Simulation summary

α-GeSe in Pnma, sheet, 3 layers; HSE06@PBE; ionization potential 4.8 eV [experimental value: GeSe (orthorhombic (GeS-type, Pnma)): ionisation energy 5.47 eV (photoemission)]
In2PAs (11-20) surface in P3m1, #156, 6.4-Å-thick slab; DFT-PBE; ionization potential 5.3 eV